Computed values

1. LaPt5 (P6/mmm, hexagonal): optB88-vdW atomic volume 19.2 Å3/atom [experiment: volume 18.42 Å³/atom (diffraction)]
2. WTaO4 (I-4m2, tetragonal), optimized under 12 GPa with F222 as input: DFT (PBE) atomic volume 10.7 Å3/atom